crystal & space group & lab value & theory & bulk modulus [GPa] \\
\hline
3C-silicon carbide & F-43m, #216 & bulk modulus = 227 GPa (3C, Raman) & HSEsol & 238 \\
mullite-type PbAlO(BO$_3$) & - & - & HSE06+D3 & 96 \\
gray arsenic & - & bulk modulus = 41.2 GPa (single crystal, single-crystal X-ray diffraction in helium at room temperature) & revTPSS, Reuss's bound, as under hydrostatic pressure & 37 \\
bcc lithium & - & bulk modulus = 11.6 GPa (experimental value quoted from Kittel's table) & r²SCAN, Reuss's bound at 300 K & 12 \\
L12 scandium trialuminide & - & bulk modulus = 99 GPa (L1_2, 298 K) & PET-OMat, Reuss's bound at 300 K, on a structure that the potential relaxed and DFT didn't & 82 \\
hcp thallium & - & bulk modulus = 35.9 GPa (hcp) & r²SCANh & 34 \\
Ti5Si3 & P63/mcm & bulk modulus = 140 GPa (single crystal, Hill average of elastic constants measured by resonance) & HSEsol & 165 \\
rhombohedral vanadium sesquioxide & - & bulk modulus = 175 GPa (karelianite, corundum type, 300 K) & LAK & 210 \\